First-principles data

r2SCAN+U+rVV10 predicts that BiNi2TiO6 [Pnma] has a volume of 11.0 A^3/atom. r2SCAN predicts that Ag3B2 [P-1] has a volume of 13.3 A^3/atom. r2SCAN predicts that Ca2WAl [Pmma] has a volume of 29.3 A^3/atom. r2SCAN+D4 predicts that Ge3Sb2Se3 [Pm-3m] has a volume of 23.5 A^3/atom. LAK predicts that Sr2Mg3ZnP4 [Pm] has a volume of 22.8 A^3/atom. r2SCAN+U predicts that Sr4NiO5 [Immm] has a volume of 15.4 A^3/atom. r2SCAN gives VO2 [Pbcn] a volume of 9.7 A^3/atom. In the lab, VO2 (P21/c) shows a volume of 9.84 Å³/atom (diffraction). r2SCAN+rVV10 gives CmPS3 [P212121] a volume of 20.8 A^3/atom. r2SCAN gives Cr6Pt [C2/m] a volume of 13.4 A^3/atom. r2SCAN gives La2Ni17 [R-3m] a volume of 12.8 A^3/atom. r2SCAN gives LiPd2Al [I4/mmm] a volume of 13.4 A^3/atom. r2SCAN+U+rVV10 predicts that FeSeF7 [R-3m] has a volume of 18.5 A^3/atom.